Crystal & Space group & System & Functional & Remark & Result & lab value \\
\hline
layered hexagonal (held flat) AlN with B on 8.33% of the cation sites & - & clamped to the wurtzite phase's (0001) plane at +3% biaxial strain, one quasi-random Al44B4N48 cell & r2SCAN & not checked against measurements & a-axis lattice constant 3.157 Å; c-axis length 4.386 Å & - \\
wurtzite Al0.75Sc0.25N with hafnium substituted on 18.8% of cation sites and a compensating cation-vacancy concentration of 6.25% of cation sites & - & σ = 0, single SQS configuration, Al24Sc12Hf9N48 & HSE06 & not checked against measurements & a-axis lattice constant 3.431 Å; c-axis length 4.612 Å & - \\
B1-phase AlN with Mg occupying 4.17% and Ta occupying 2.08% of cation sites & - & σ = 0, single SQS configuration, Al45Mg2TaN48 & r2SCAN & not checked against measurements & a-axis lattice constant 4.063 Å & - \\
Ga-substituted polar orthorhombic Hf0.5Zr0.5O2 with Ga on 6.25% of cation sites and 1.56% of the O sites vacant to compensate it & - & (111) film, +2% epitaxial strain, one Hf15Zr15Ga2O63 SQS supercell & r2SCAN & not checked against measurements & a-axis lattice constant 5.311 Å; lattice parameter b 5.076 Å; c-axis length 5.097 Å & - \\
random hcp Ru0.917Mo0.083 alloy & - & - & r2SCAN & - & lattice parameter (a) 2.715 Å; lattice constant c 4.280 Å; mean nearest-neighbour Mo-Mo distance 2.722 Å; mean Mo-Ru bond length 2.692 Å; mean nearest-neighbour Ru-Ru distance 2.682 Å & - \\
wurtzite ZnO with Ca on 8.33% of the cation sites & - & (0001) film at +3% biaxial strain, one quasi-random Zn44Ca4O48 cell & PBEsol & not checked against measurements & a-axis lattice constant 3.370 Å; c-axis length 5.035 Å & - \\
cubic rocksalt (B1) ZnO with 16.7% cadmium substitution on the cation sublattice & - & σ = 0, single SQS configuration, Zn40Cd8O48 & r2SCAN & not checked against measurements & a-axis lattice constant 4.350 Å & - \\
YCo2Si2 & I4/mmm & - & r2SCAN & - & cell parameter a 3.853 Å; unit cell dimension c 9.725 Å & a = 3.888, c = 9.734 Å (powder, X-ray diffraction) \\
La,Gd-codoped polar orthorhombic (Pca2_1) ZrO2 with La on 6.25% and Gd on 6.25% of the cation sites and compensating vacancies on 3.12% of the O sites & - & σ = 0, single SQS configuration, Zr28La2Gd2O62 & r2SCAN+rVV10 & not checked against measurements; the polar phase is strongly distorted & a-axis lattice constant 5.269 Å; lattice parameter b 5.135 Å; c-axis length 5.170 Å & - \\
Ca-substituted polar orthorhombic ZrO2 with Ca on 3.12% of cation sites and 1.56% of the O sites vacant to compensate it & - & (111) film, -1% epitaxial strain, one Zr31CaO63 SQS supercell & LDA & not checked against measurements & a-axis lattice constant 5.192 Å; lattice parameter b 5.006 Å; c-axis length 5.035 Å & - \\
Zn-Sn co-doped wurtzite AlN with 4.17% Zn and 4.17% Sn on the cation sites & - & σ = 0, single SQS configuration, Al44Zn2Sn2N48 & PBEsol & not checked against measurements & a-axis lattice constant 3.133 Å; c-axis length 5.024 Å & - \\
ScAuSi & P-6m2 & - & r2SCAN & - & cell parameter a 4.222 Å; unit cell dimension c 6.870 Å & a = 4.212 Å (single crystal, single-crystal diffractometry) \\
polar orthorhombic (Pca21) ZrO2 with Y on 3.12% of the cation sites, Sc on 3.12% of the cation sites and compensating vacancies on 1.56% of the O sites & - & stress-free, one quasi-random Zr30YScO63 cell & LDA & not checked against measurements & a-axis lattice constant 5.211 Å; lattice parameter b 5.026 Å; c-axis length 5.052 Å & - \\
wurtzite Al0.67Sc0.33N with Si on 8.33% of the cation sites and C on 8.33% of the anion sites & - & stress-free, one quasi-random Al28Sc16Si4C4N44 cell & HSE06 & not checked against measurements & a-axis lattice constant 3.270 Å; c-axis length 4.953 Å & - \\
wurtzite Al0.83Sc0.17N with Gd on 2.08% of the cation sites & - & stress-free, one quasi-random Al39Sc8GdN48 cell & PBEsol & not checked against measurements & a-axis lattice constant 3.199 Å; c-axis length 5.025 Å & - \\
CaZrO3 perovskite & - & P21/c phase, (111) film, biaxial strain of -2%, a ≤ b ≤ c in pseudocubic notation & LDA & not checked against measurements & a-axis lattice constant 3.897 Å; b 3.950 Å; cell length c 3.950 Å; formula-unit volume 60.74 Å^3; mean metal–anion–metal bridging angle between octahedra 143.4 deg; maximum lattice angle deviation from 90° 2.2 deg & - \\
rutile TiO2 with 1 N for O and 1 F for O in 16 formula units & - & lowest arrangement found, stress-free, space group Fmm2, the ideal rutile cell's axes a ≤ b & LDA & not checked against measurements & a-axis lattice constant 4.560 Å; b 4.560 Å; cell length c 2.926 Å; formula-unit volume 30.42 Å^3; maximum lattice angle deviation from 90° 0.4 deg & - \\
gamma-ZrH & P4_2/mmc & - & r2SCAN & - & cell parameter a 3.248 Å; unit cell dimension c 4.973 Å & a = 3.243, c = 4.948 Å (diffraction) \\
Y-substituted polar orthorhombic Hf0.5Zr0.5O2 with Y on 6.25% of cation sites and 1.56% of the O sites vacant to compensate it & - & (111) film, +1% epitaxial strain, one Hf15Zr15Y2O63 SQS supercell & PBEsol & not checked against measurements & a-axis lattice constant 5.270 Å; lattice parameter b 5.071 Å; c-axis length 5.105 Å & - \\
layered hexagonal (held flat) AlN with Mg on 16.7% of the cation sites and V on 8.33% of the cation sites & - & stress-free, one quasi-random Al36Mg8V4N48 cell & r2SCAN+rVV10 & not checked against measurements & a-axis lattice constant 3.339 Å; c-axis length 4.154 Å & - \\
anatase TiO2 with 1 Dy for Ti and 1 interstitial H in 8 formula units & - & lowest arrangement found, stress-free, space group P1, the ideal anatase cell's axes a ≤ b & PBEsol & not checked against measurements & a-axis lattice constant 3.764 Å; b 3.795 Å; cell length c 10.095 Å; formula-unit volume 36.04 Å^3; maximum lattice angle deviation from 90° 0.8 deg & - \\
zinc blende Zn0.67Mg0.33O doped with Y on 8.33% of cation sites, charge-compensated by cation vacancies on 4.17% of cation sites & - & σ = 0, single SQS configuration, Zn26Mg16Y4O48 & r2SCAN & not checked against measurements & a-axis lattice constant 4.588 Å & - \\
Zr2Ni2Sn & P4/mbm & - & RPBE & the lattice has imaginary phonons at 295 K in one or more functionals & cell parameter a 7.1816 Å; unit cell dimension c 3.448 Å & a = 7.066, c = 3.414 Å (diffraction) \\
cubic rocksalt (B1) ZnO with 33.3% calcium substitution on the cation sublattice & - & σ = 0, single SQS configuration, Zn32Ca16O48 & PBEsol & not checked against measurements & a-axis lattice constant 4.447 Å & - \\